Q: What does GGA-PBEsol give for the (110) surface of LaLuN2 [P4/mmm] (7.5 Å film) (remark: doubtful: it includes the strain energy of another functional's geometry)?
A: The surface energy is 0.72 J/m².

Task: estimate the AM05 result for scandium substituting for yttrium (ScY) in yttrium monoaluminate [Imma, no. 74] (1 in 8) (remark: doubtful: it includes the strain energy of another functional's geometry).
Answer: substitution energy 0.80 eV

Q: What does HSE06@PBE give for NaRbHI(110) [P4mm, no. 99] (6.1 Å film)?
A: The calculated smallest direct gap is 4.200 eV.

Task: estimate the GGA-PBE result for strontium pernitride [I4/mmm, no. 139].
Answer: lattice constant a 3.850 Å, lattice constant c 6.302 Å, density 4.110 g/cm³, mean distance to the nearest neighbour 1.677 Å and shortest distance between two atoms 1.254 Å
Experimentally, SrN2 (I4/mmm) has a = 3.805, c = 6.296 Å (298 K, powder X-ray diffraction).